DFT results

With WC, we obtain for ordered Sn0.1Ge0.1Si0.8 in #44 a formation energy of 0.06 eV/atom.
Calculations on ZrTiNi2Au2Al2 in P3m1 with MS-PBEl yield a formation energy of -0.64 eV/atom.
Calculations on PbSiC3 in #160 with r2SCAN+rVV10 yield a formation energy of 1.15 eV/atom.
With SCAN, we obtain for Ca3SiN3 in #148 (remark: doubtful: it includes the strain energy of another functional's geometry) a formation energy of -1.30 eV/atom.
Calculations on Sn2Zn3Te2O3 in #1 with GGA-PBEsol yield a formation energy of -0.80 eV/atom.
Calculations on SnPt2S3Se3 in #156 with r2SCAN+D3(BJ) yield a formation energy of -0.46 eV/atom.
With LDA, we obtain for Mo2Sb3 in #167 (remark: doubtful: it includes the strain energy of another functional's geometry) a formation energy of 0.20 eV/atom.
Calculations on MoPt2 in P6/mmm with r²SCAN yield a formation energy of -0.21 eV/atom.
With r²SCAN, we obtain for CrMoMn2Rh12 in #139 a formation energy of -0.22 eV/atom.
With BLYP, we obtain for Y3SiN in #63 (remark: doubtful: it includes the strain energy of another functional's geometry) a formation energy of -1.05 eV/atom.
Calculations on C6Br6 in P21/c with HSE06+D3(BJ) (remark: doubtful: it includes the strain energy of another functional's geometry) yield a formation energy of 0.07 eV/atom.
With rVV10, we obtain for Hf2ReS3Se3 in #8 a formation energy of -0.97 eV/atom.
Calculations on K2CdSiTe4 in #121 (ordered, space group I-42m, 33% unlike pairs) with r²SCAN yield a formation energy of -0.68 eV/atom.
With GGA-PBEsol, we obtain for Cu2MnCl4 in #82 a formation energy of -0.68 eV/atom.
Calculations on Sc4GaC2Sb in #187 with BEEF-vdW yield a formation energy of -0.67 eV/atom.
With r²SCAN, we obtain for ZrPt6Al in P4/mmm a formation energy of -0.93 eV/atom.
Calculations on Y3TiO in #221 with r²SCAN yield a formation energy of -1.19 eV/atom.
Calculations on NaLi5Se6 in #155 with SevenNet-0 (machine-learned potential) yield a formation energy of -0.88 eV/atom.
With GGA-PBEsol, we obtain for calcium titanate-type magnesium aluminum oxide a formation energy of -3.01 eV/atom. When MgAl2O4 (Fd-3m) is measured, the formation enthalpy is -2299.1 kJ/mol (298.15 K, oxide melt solution calorimetry).
Calculations on disodium oxide (Na2O) in #186 with PBEsol+D3(BJ) (remark: doubtful: it includes the strain energy of another functional's geometry) yield a formation energy of -1.24 eV/atom. As measured, Na2O (Fm-3m) has a formation enthalpy of -418 kJ/mol (298 K, NIST-JANAF thermochemical tables).
Calculations on Rh2NiAg3 in #12 with GGA-PBEsol yield a formation energy of 0.27 eV/atom.
With WC, we obtain for Cd2Hg4S5Se in P3m1 (remark: doubtful: it includes the strain energy of another functional's geometry) a formation energy of -0.38 eV/atom.
Calculations on MnAu6Cd in C2/m with LDA (remark: doubtful: it includes the strain energy of another functional's geometry) yield a formation energy of -0.02 eV/atom.
Calculations on ordered Zr0.375Ti0.625Si in #6 with HSE (remark: doubtful: it includes the strain energy of another functional's geometry) yield a formation energy of -0.88 eV/atom.